Q: What does r2SCAN+D3(BJ)-ATM give for SrMgO2 [P3121] (on the lattice of BaMgO2)?
A: The static ε_r is 14.5.

Task: estimate the r2SCAN meta-GGA result for monoclinic Bi2F8Hg [C2/m, no. 12].
Answer: static ε_r 25.2

Task: estimate the r2SCAN meta-GGA result for triclinic AlSe3TeTlZn [P1, no. 1] (remark: doubtful).
Answer: static ε_r 13.3

Q: What does r2SCAN meta-GGA give for PtSnS [Pca21] (remark: doubtful)?
A: The static ε_r is 23.3.

Task: estimate the DFT (PBEsol) result for MgCd2HgS4 [I-42m] (+1% biaxial strain in the (001) plane) (remark: doubtful).
Answer: static ε_r 10.8

Task: estimate the r2SCAN meta-GGA result for monoclinic BeSe2Te3Zn4 [Cm, no. 8].
Answer: static ε_r 9.9

Task: estimate the r2SCAN meta-GGA result for orthorhombic CdCl4Na2 [Cmmm, no. 65].
Answer: static ε_r 5.4

Q: What does DFT (PBEsol) give for orthorhombic LiSSeY [Cmm2, no. 35]?
A: The static ε_r is 17.5.

Q: What does GAM give for Be2CdZnTe4 [P3m1] (remark: doubtful)?
A: The static ε_r is 10.9.

Task: estimate the DFT (PBEsol) result for monoclinic O6Ti2Zr [Cm, no. 8] (at 7.5 GPa).
Answer: static ε_r 31.5

Task: estimate the DFT (PBEsol) result for monoclinic O5Sc2Sr2 [C2/m, no. 12].
Answer: static ε_r 17.8

Task: estimate the DFT (PBEsol) result for In3BiSb4O12 [P1].
Answer: static ε_r 14.0

Q: What does DFT (PBEsol) give for tetragonal Al2In3P5 [I-4m2, no. 119] (+2% biaxial strain in the (001) plane, other dimensions held) (remark: doubtful)?
A: The static ε_r is 13.1.

Task: estimate the DFT (PBEsol) result for trigonal Ac2AsBrH2 [P-3m1, no. 164] (remark: doubtful).
Answer: static ε_r 15.8

Task: estimate the DFT (PBEsol) result for cubic AuClNa2 [Fm-3m, no. 225].
Answer: static ε_r 19.8

Task: estimate the r2SCAN meta-GGA result for monoclinic KO3Zr [C2/m, no. 12].
Answer: static ε_r 12.5

Task: estimate the DFT (PBEsol) result for orthorhombic BaCdF6Sr [Imm2, no. 44].
Answer: static ε_r 9.7

Task: estimate the DFT (PBEsol) result for PbGe3Si2N8 [R-3m] (remark: doubtful).
Answer: static ε_r 18.4

Q: What does r2SCAN+D3(BJ)-ATM give for tetragonal AsBeNa [P4/nmm, no. 129]?
A: The static ε_r is 12.2.

Q: What does DFT (PBEsol) give for tetragonal AlAsS4 [I-4, no. 82]?
A: The static ε_r is 8.8.

Task: estimate the r2SCAN+D3(BJ) result for Ba2LaNbO6 [C2/m].
Answer: static ε_r 44.4
In the lab, Ba2LaNbO6 (C2/m) shows a static permittivity of 45 (Hakki-Coleman resonator).

Q: What does r2SCAN meta-GGA give for Na2ZnSiTe4 [I-4]?
A: The static ε_r is 9.4.

Task: estimate the DFT (PBEsol) result for Rb2CaCl2I2 [I4/mmm] (at 6 GPa).
Answer: static ε_r 6.1

Q: What does r2SCAN+D3(BJ)-ATM give for tetragonal cesium azide?
A: The static ε_r is 5.5.